VSrSbO6 (P-1), ordered P-1 structure with 33% unlike-atom pairs by DFT (PBEsol) -> volume per atom 13.9 Å^3/atom
InAu3Ni (I4mm), under an applied pressure of 10 GPa by r2SCAN meta-GGA -> volume per atom 15.9 Å^3/atom
SnCu2Hf2SiAs2 (P-4m2) by PET-OMat-S (machine-learned potential) -> volume per atom 17.2 Å^3/atom
gadolinium disulfide (GdS2) (P2_1/c) by PET-OMat-S (machine-learned potential) -> volume per atom 20.8 Å^3/atom
Ba2TaSnO6 (P4/mmm) by MS-PBEl -> volume per atom 14.9 Å^3/atom
SnGe2Si2 (Imm2) by DFT (PBEsol) -> volume per atom 23.7 Å^3/atom
PbSi8C (R3m) by DFT-LDA -> volume per atom 18.9 Å^3/atom
C8H8I4 (P2_1/c) by rVV10 -> volume per atom 15.1 Å^3/atom
ZnCuO2 (P3m1), ε_[1-100] = +2%, uniaxial by DFT-LDA -> volume per atom 11.1 Å^3/atom
A15 V3Ge (Pm-3n) by vdW-DF3-opt1 -> volume per atom 13.1 Å^3/atom; vs observed: volume 13.48 Å³/atom (diffraction)
In3BN4 (Imm2) by r2SCAN meta-GGA -> volume per atom 13.4 Å^3/atom
InCo6Ni (P4/mmm) by MACE-MPA-0 (machine-learned potential) -> volume per atom 12.1 Å^3/atom
AlGaN2 (Cm), biaxially strained by -2.4% in the (001) plane by DFT (PBEsol) -> volume per atom 10.6 Å^3/atom
Y2CsH7 (Cmmm) by HSE06 hybrid DFT -> volume per atom 16.9 Å^3/atom
AgPt6Sc (P4/mmm) by DFT-LDA -> volume per atom 15.0 Å^3/atom
skippenite (Bi2Se2Te), ε_[0001] = +3.6%, uniaxial by BEEF-vdW -> volume per atom 35.1 Å^3/atom; vs observed: unstrained Bi2Se2Te (R-3m): volume 29.43 Å³/atom (diffraction)